First-principles data

crystal & space group & case & theory & remark & result & experimental value \\
\hline
Cd4HgS4Te & Cm, monoclinic & - & DFT-r2SCAN & - & cell length a 14.13 Å; b-axis lattice constant 4.274 Å; unit-cell parameter c 10.43 Å; mass per unit volume 5.510 g/cm3; average nearest-neighbor distance 2.581 Å; ∠(a, c) of the conventional cell 119.9 ° & - \\
Ca3PdCu & P21/m, monoclinic & - & DFT-r2SCAN & - & cell length a 7.905 Å; b-axis lattice constant 4.227 Å; unit-cell parameter c 8.348 Å; mass per unit volume 3.702 g/cm3; average nearest-neighbor distance 2.880 Å; ∠(a, c) of the conventional cell 111.0 ° & - \\
Sr2CuO2I & R-3m, rhombohedral & biaxially strained by -0.8% in the (0001) plane & DFT-HSE06 & - & cell length a 4.054 Å; unit-cell parameter c 30.12 Å; mass per unit volume 4.622 g/cm3; average nearest-neighbor distance 2.293 Å; shortest Sr–neighbor distance in the first coordination shell 2.430 Å; largest Sr–ligand distance in the first coordination shell 2.430 Å & - \\
Hf2Mn4Al3 & P-3m1, trigonal & ISPIN = 1 & DFT-PBEsol & - & cell length a 4.265 Å; unit-cell parameter c 7.849 Å; mass per unit volume 8.831 g/cm3; average nearest-neighbor distance 2.453 Å & - \\
Zr4NiPt3Ge4 & Pm & +3% uniaxial strain along [010] & DFT-r2SCAN & - & cell length a 6.600 Å; b-axis lattice constant 4.075 Å; unit-cell parameter c 7.561 Å; mass per unit volume 10.61 g/cm3; average nearest-neighbor distance 2.598 Å; shortest Pt–neighbor distance in the first coordination shell 2.521 Å & - \\
Cs2ScI5 & P4/mmm, tetragonal & under uniaxial strain of +0.75% in the [001] direction & DFT-HSE06 & - & cell length a 8.452 Å; unit-cell parameter c 5.823 Å; mass per unit volume 3.774 g/cm3; average nearest-neighbor distance 3.200 Å; shortest I–neighbor distance in the first coordination shell 2.868 Å; largest I–ligand distance in the first coordination shell 2.911 Å & - \\
B6As5Sb & Cm & +2% biaxial strain in the (001) plane & DFT-HSE06 & - & cell length a 18.18 Å; b-axis lattice constant 3.497 Å; unit-cell parameter c 5.919 Å; mass per unit volume 5.279 g/cm3; average nearest-neighbor distance 2.093 Å; shortest As–neighbor distance in the first coordination shell 2.043 Å & - \\
Yb2O2S & P-3m1 & at 12 GPa & DFT-HSE06 & - & cell length a 3.607 Å; unit-cell parameter c 6.289 Å; mass per unit volume 9.611 g/cm3; average nearest-neighbor distance 2.271 Å; shortest S–neighbor distance in the first coordination shell 2.732 Å; largest S–ligand distance in the first coordination shell 2.732 Å & Yb2O2S (P-3m1) at ambient pressure: a = 3.722 Å (powder XRD), density = 8.69 g/cm³ (X-ray) \\
Ti5Pd2NiSi8 & Pm & - & DFT-r2SCAN & - & cell length a 6.342 Å; b-axis lattice constant 3.695 Å; unit-cell parameter c 9.818 Å; mass per unit volume 5.318 g/cm3; average nearest-neighbor distance 2.450 Å; ∠(a, c) of the conventional cell 93.33 ° & - \\
Hf3SSe3Te2 & Cm, monoclinic & - & r2SCAN+rVV10 & - & cell length a 14.37 Å; b-axis lattice constant 3.807 Å; unit-cell parameter c 9.300 Å; mass per unit volume 7.268 g/cm3; average nearest-neighbor distance 2.664 Å; ∠(a, c) of the conventional cell 107.8 ° & - \\
Na2IrF6 & P-31m, trigonal & - & DFT-r2SCAN & - & cell length a 5.444 Å; unit-cell parameter c 4.626 Å; mass per unit volume 4.925 g/cm3; average nearest-neighbor distance 2.021 Å; shortest F–neighbor distance in the first coordination shell 1.948 Å; largest F–ligand distance in the first coordination shell 1.948 Å & - \\
Pd2AuCuSn4 & P-3m1, trigonal & - & DFT-r2SCAN & - & cell length a 4.136 Å; unit-cell parameter c 10.97 Å; mass per unit volume 9.693 g/cm3; average nearest-neighbor distance 2.701 Å & - \\
W2Co2Ni3 & Cmmm, orthorhombic & all spins aligned parallel & DFT-PBEsol & - & cell length a 3.792 Å; b-axis lattice constant 17.29 Å; unit-cell parameter c 2.556 Å; mass per unit volume 13.12 g/cm3; average nearest-neighbor distance 2.414 Å & - \\
SrAuAs & P-6m2 & -1.2% biaxial strain in the (0001) plane & DFT-r2SCAN & - & cell length a 4.399 Å; unit-cell parameter c 4.401 Å; mass per unit volume 8.095 g/cm3; average nearest-neighbor distance 2.813 Å; shortest Au–neighbor distance in the first coordination shell 2.540 Å; largest Au–ligand distance in the first coordination shell 2.540 Å & - \\
C8H4N2 & P21/c & at 1 GPa & HSE06+D3 & - & cell length a 3.769 Å; b-axis lattice constant 6.962 Å; unit-cell parameter c 11.51 Å; mass per unit volume 1.433 g/cm3; average nearest-neighbor distance 1.146 Å; shortest H–neighbor distance in the first coordination shell 1.079 Å & C8H4N2 (P21/c): a = 3.868, b = 7.08, c = 12.127 Å (single crystal, 293 K, single-crystal diffraction, on the paper's own axes) \\
NdTe3 & Cmcm, orthorhombic & - & rev-vdW-DF2 & - & cell length a 4.382 Å; b-axis lattice constant 25.85 Å; unit-cell parameter c 4.368 Å; mass per unit volume 7.074 g/cm3; average nearest-neighbor distance 3.153 Å & a = 4.347, b = 25.851, c = 4.363 Å (diffraction, on the paper's own axes) \\
Mo3S2Te4 & P3m1, trigonal & external pressure of 3 GPa & r2SCAN+D3(BJ) & - & cell length a 3.360 Å; unit-cell parameter c 20.18 Å; mass per unit volume 7.261 g/cm3; average nearest-neighbor distance 2.604 Å; shortest Te–neighbor distance in the first coordination shell 2.684 Å; largest Te–ligand distance in the first coordination shell 2.685 Å & - \\
ZrPt6Cu & P4/mmm & - & DFT-r2SCAN & - & cell length a 3.961 Å; unit-cell parameter c 7.840 Å; mass per unit volume 17.89 g/cm3; average nearest-neighbor distance 2.762 Å; shortest Cu–neighbor distance in the first coordination shell 2.748 Å; largest Cu–ligand distance in the first coordination shell 2.801 Å & - \\
Pb2CdSSe2 & I4mm, tetragonal & - & DFT-r2SCAN & - & cell length a 4.247 Å; unit-cell parameter c 17.70 Å; mass per unit volume 7.459 g/cm3; average nearest-neighbor distance 2.796 Å & - \\
CaCuFeGe2 & I-4m2, tetragonal & - & DFT-PBEsol & not the ground state & cell length a 4.055 Å; unit-cell parameter c 10.24 Å; mass per unit volume 6.012 g/cm3; average nearest-neighbor distance 2.543 Å & - \\
C4F6 & R-3m & - & HSE06+D3 & - & cell length a 7.756 Å; unit-cell parameter c 8.025 Å; mass per unit volume 1.931 g/cm3; average nearest-neighbor distance 1.312 Å; shortest F–neighbor distance in the first coordination shell 1.342 Å; largest F–ligand distance in the first coordination shell 1.342 Å & - \\
In3Ga2P2As3 & Cm & - & DFT-r2SCAN & - & cell length a 13.71 Å; b-axis lattice constant 4.123 Å; unit-cell parameter c 10.13 Å; mass per unit volume 5.125 g/cm3; average nearest-neighbor distance 2.478 Å; ∠(a, c) of the conventional cell 119.3 ° & - \\
SrPb2SnTe3S & Pm, monoclinic & under uniaxial strain of +2% in the [100] direction & DFT-HSE06 & - & cell length a 8.069 Å; b-axis lattice constant 4.468 Å; unit-cell parameter c 7.856 Å; mass per unit volume 6.364 g/cm3; average nearest-neighbor distance 3.032 Å; shortest S–neighbor distance in the first coordination shell 2.775 Å & - \\
Fe9Al8In4 & P1 & +1.5% biaxial strain in the (100) plane & DFT-PBEsol & - & cell length a 6.267 Å; b-axis lattice constant 6.586 Å; unit-cell parameter c 8.056 Å; mass per unit volume 6.394 g/cm3; average nearest-neighbor distance 2.480 Å; shortest In–neighbor distance in the first coordination shell 2.552 Å & - \\